Simulation summary

HgCoC$_4$N$_4$Se$_4$ (I$\bar{4}$, no. 82) by GGA-PBEsol (remark: doubtful: it relaxed to a cell whose proportions differ from the given one's by over 8%) → cell volume per atom 21.6 Å^3/atom; vs lab value: volume 21.00 Å³/atom (213 K, diffraction)